1. Ga4NP2As [P3m1], P3m1-type order, 30% pairs of dissimilar atoms: GFN1-xTB (tight binding) mean atomic volume 20.6 Å^3/atom
2. CaAg5AlGa [Cmcm]: DFT-PBEsol mean atomic volume 17.8 Å^3/atom
3. W4AuGeC2 [P-6m2]: DFT (LDA) mean atomic volume 13.3 Å^3/atom
4. tantalum metal [R-3m]: DFT-PBEsol mean atomic volume 18.2 Å^3/atom; vs expt.: Ta (P-421m): volume 18.41 Å³/atom (diffraction)
5. Nb4CrFe3 [P4/mmm]: PET-OMat-S (machine-learned potential) mean atomic volume 14.6 Å^3/atom
6. AgInSeTe [R3m]: MACE-MPA-0 (machine-learned potential) mean atomic volume 32.2 Å^3/atom
7. MnTiH6 [R-3m]: DFT-PBEsol mean atomic volume 5.8 Å^3/atom
8. ZrTi7Au2Ag2 [I4mm]: DFT-r2SCAN mean atomic volume 17.6 Å^3/atom
9. Co2V2Se3S3 [Pm]: DFT-r2SCAN mean atomic volume 16.3 Å^3/atom
10. AgBr4 [C2/m]: r²SCAN+D3(BJ) mean atomic volume 33.8 Å^3/atom
11. WNi7 [Fm-3m], +2.4% axial strain in the [111] direction: SevenNet-l3i5 (machine-learned potential) mean atomic volume 11.4 Å^3/atom
12. Hf2FePdP2 [P-4m2]: DFT-r2SCAN mean atomic volume 16.4 Å^3/atom
13. Sc4Pt3Zn [P4/mmm], +1.6% biaxial strain in the (001) plane: DFT-r2SCAN mean atomic volume 18.2 Å^3/atom
14. Na2MgH4 [I4/mmm]: MACE-MPA-0 (machine-learned potential) mean atomic volume 12.5 Å^3/atom
15. V7Ru [I4/mmm]: DFT-r2SCAN mean atomic volume 13.2 Å^3/atom
16. Zr3TaC2N2 [R-3m], -1% biaxial strain in the (0001) plane: DFT-PBEsol mean atomic volume 11.7 Å^3/atom
17. L12 Fe3Ga [Pm-3m], -0.75% uniaxial strain along [111]: MACE-MPA-0 (machine-learned potential) mean atomic volume 12.2 Å^3/atom; vs expt.: unstrained Fe3Ga (Pm-3m): volume 12.67 Å³/atom (diffraction)
18. Pb2TaNbO7 [Amm2]: DFT-PBEsol mean atomic volume 14.0 Å^3/atom
19. cesium lead tribromide [Cmcm]: PET-OMat-S (machine-learned potential) mean atomic volume 40.7 Å^3/atom; vs expt.: CsPbBr3 (Pnma): volume 39.83 Å³/atom (diffraction)
20. Co7Ag [Fmm2]: MACE-MPA-0 (machine-learned potential) mean atomic volume 11.8 Å^3/atom
21. Li7Nb12S24 [P-1]: MACE-MPA-0 (machine-learned potential) mean atomic volume 17.9 Å^3/atom
22. Pb6SnO8 [Fm-3m]: DFT (LDA) mean atomic volume 17.5 Å^3/atom
23. CrCu3 [Pm-3m]: PET-OMat-S (machine-learned potential) (remark: not the ground state) mean atomic volume 12.7 Å^3/atom
24. W2GaC [P63/mmc]: DFT-r2SCAN mean atomic volume 13.2 Å^3/atom
25. tetrafluorobenzene [P21/c], at 4 GPa: rVV10 mean atomic volume 9.2 Å^3/atom; vs expt.: C6H2F4 (P21/c) at ambient pressure: volume 11.81 Å³/atom (173 K, diffraction)
26. Sn2Si4C3Ge3 [Pmm2]: DFT-r2SCAN mean atomic volume 17.2 Å^3/atom
27. Ni3AuIn2 [P6/mmm]: TPSS mean atomic volume 16.6 Å^3/atom
28. In2Ga3Al3As8 [P3m1], P3m1-type order, 30% pairs of dissimilar atoms: DFT-HSE06 mean atomic volume 24.2 Å^3/atom
29. TiNb2In [P42/mmc]: vdW-DF3-opt1 mean atomic volume 18.1 Å^3/atom
30. AgBC4N4 [P-43m], at 3 GPa: WC mean atomic volume 17.5 Å^3/atom
31. BaAl2ZrO6 [P21/c]: DFT-PBEsol mean atomic volume 13.6 Å^3/atom
32. Mg2CdZnTe4 [I-42m]: PET-MAD-S 1.6+D3(BJ) (machine-learned potential) mean atomic volume 32.1 Å^3/atom